DFT results

| crystal | symmetry | case | theory | remark | result | experimental value |
|---|---|---|---|---|---|---|
| tetragonal YB4 (yttrium tetraboride) | P4/mbm | (100) face, 3.5 Å film | LDA | - | calculated energy band gap 0.00 eV | bulk YB4 (tetragonal, P4/mbm): band gap = 0 eV (a metal, no gap) |
| TaNbC2 | R-3m | B substituting for C, 1 in 14 | r²SCAN | - | unit-cell parameter a 3.170 Å; lattice parameter c 15.54 Å; average distance from the dopant site to its 6 nearest neighbors 2.248 Å; ΔV_atom/V_atom 0.573 % | - |
| trigonal GaIn2As2Sb | P3m1 | point defect Te_As (next to 4 In), 1 in 8 | LDA | - | density of states N(E) averaged over approximately EF ± 0.4 eV 0.133 states/eV per atom | - |
| rhombohedral MgSbSe3 | R-3 | freestanding sheet, 2 layers | PBE+D3 | - | ionisation energy 5.99 eV | - |
| Cu3Pt | Pm-3m | (111) surface, 6.4 Å film | GGA-PBE | doubtful | density of states N(E) averaged over approximately EF ± 0.2 eV 0.343 states/eV per atom | - |
| 3C-silver | - | point defect Au_Ag, 1 in 27 | r2SCAN+SOC | doubtful: it includes the strain energy of another functional's geometry | substitution energy E_sub -0.23 eV | - |
| CdI2-type platinum dioxide | - | freestanding sheet, 4 layers | vdW-DF-C09 | - | calculated energy band gap 1.32 eV | PtO2 (P-3m1): band gap = 1.3 eV (film, optical) |
| rhombohedral Ge2SiC | R3m | - | GFN1-xTB (tight binding) | - | density of states N(E) averaged over approximately EF ± 0.4 eV 0.135 states/eV per atom | - |
| (100) tetragonal Bi2MnCa surface | P4/nmm | 4.6 Å film | LDA | not the ground state | magnetization M 1.04 μB/atom | - |
| tetragonal TiSiS4 | P-4m2 | - | LDA | - | volume 20.6 Å3/atom | - |
| (11-20) rhombohedral ordered InP0.6As0.4 surface | R3m | 8.6 Å film | GGA-PBE | - | ionisation energy 5.09 eV | - |
| orthorhombic OsSe2 (osmium diselenide) | Pnnm | - | HSE06@PBE | - | calculated energy band gap 0.93 eV | - |
| orthorhombic ordered W0.2Mo0.8C | Amm2 | point defect W_Mo^0 (site 1 of 2), 30-atom cell | optB88-vdW | - | density of states N(E) averaged over approximately EF ± 0.4 eV 0.200 states/eV per atom | - |
| IrCo2CuAl4 | R-3m | Ag substituting for Cu, 1 in 4 | GGA-PBEsol | doubtful | density of states N(E) averaged over approximately EF ± 0.4 eV 0.467 states/eV per atom | - |
| hexagonal FeSc6Sb2 | P-62m | point defect Pb_Sb, 1 in 6 | GGA-PBEsol | - | density of states N(E) averaged over approximately EF ± 0.4 eV 0.988 states/eV per atom | - |
| (010) monoclinic Pd2RhIr surface | C2/m | 4.1 Å film | GGA-PBEsol | - | calculated energy band gap 0.00 eV | - |
| zinc blende Si0.5Ge0.5 | - | - | MACE-MPA-0 (machine-learned potential) | - | volume 21.7 Å3/atom | - |
| (110) anatase-type zirconia surface | - | 7.1 Å film | GGA-PBE | - | electron affinity 2.66 eV | ZrO2 (phase not stated): electron affinity = 2.4 eV |
| (0001) hexagonal GaRu3 surface | P63/mmc | 6.5 Å film | GGA-PBE | - | magnetization M 0.14 μB/atom | - |
| rhombohedral ordered Mg0.4Zn0.6O | R3m | - | GGA-PBEsol | - | calculated largest eigenvalue gap in the neighborhood of the Fermi level 1.161 eV; calculated energy of the lowest unoccupied state relative to the highest occupied state 1.161 eV | Mg0.4Zn0.6O (alloy, wurtzite, P63mc): optical gap = 4.35 eV (film, 298 K, approximate, excitonic absorption edge, barrier layers, optical transmittance) |
| tetragonal SnTiCaSrO6 | I-4 | - | SCAN | doubtful: it includes the strain energy of another functional's geometry | mixing energy relative to SrCaTi2O6 and SrCaSn2O6 in the I-42m structure 4.023 meV/atom | - |
| La2SbF2Cl | P4mm | neutral F vacancy, 24-atom cell | GGA-PBE | - | average outward movement of the atoms coordinating the defect site 0.001 Å; largest displacement magnitude among host-lattice atoms 0.245 Å | - |
| orthorhombic GaCl2 (gallium dichloride) | Pnna | (001) face, 4.7 Å film | GGA-PBEsol | - | surface energy per unit area 0.03 J m⁻² | - |
| cubic Ir7Sc4Si6 | Im-3m | point defect Al_Si, 1 in 12 | GGA-PBE | - | substitution energy E_sub 0.46 eV | - |